Calculated properties

[r2SCAN+rVV10] T2-MgAl2C2 (P-3m1): volume = 11.3 Å³ per atom [measured: volume = 11.49 Å³/atom (298 K, diffraction)]
[r2SCAN+rVV10] Cu2GeSe4 (I-42m): volume = 21.9 Å³ per atom
[r2SCAN+rVV10] MgAg5Hg2 (Pbam): volume = 18.0 Å³ per atom
[r2SCAN] PaPt2Al (P63/mmc): volume = 18.9 Å³ per atom
[r2SCAN] barium monoferrite (BaFe2S4): volume = 22.9 Å³ per atom
[r2SCANh] Ba8HfTi7O24 (I4mm): volume = 13.1 Å³ per atom
[HSE06] CsEr6CI12 (R-3): volume = 37.4 Å³ per atom [measured: volume = 36.84 Å³/atom (diffraction)]
[r2SCAN] Hf2Al3C4 (P63/mmc): volume = 11.7 Å³ per atom
[r2SCAN+rVV10] Sr2YNbO6 (Fm-3m): volume = 14.4 Å³ per atom [measured: Sr2YNbO6 (P21/c): volume = 14.05 Å³/atom (293 K, diffraction)]
[HSE06+D3] Ba2YBiO6 (Fm-3m): volume = 15.3 Å³ per atom [measured: volume = 15.73 Å³/atom (diffraction)]
[r2SCAN] Gd3AlO6 (P-1): volume = 13.4 Å³ per atom
[r2SCAN] Y3Ag4Sn4 (Immm): volume = 23.2 Å³ per atom
[r2SCAN] SiTeS (P2_1/c): volume = 31.3 Å³ per atom
[r2SCAN+rVV10] Ti5CN4 (R-3m): volume = 9.6 Å³ per atom
[r2SCAN+rVV10] Sc2Mo (P4/nmm): volume = 21.1 Å³ per atom
[r2SCAN] calcium dicarbide-III: volume = 16.2 Å³ per atom [measured: CaC2 (P-1): volume = 16.32 Å³/atom (diffraction)]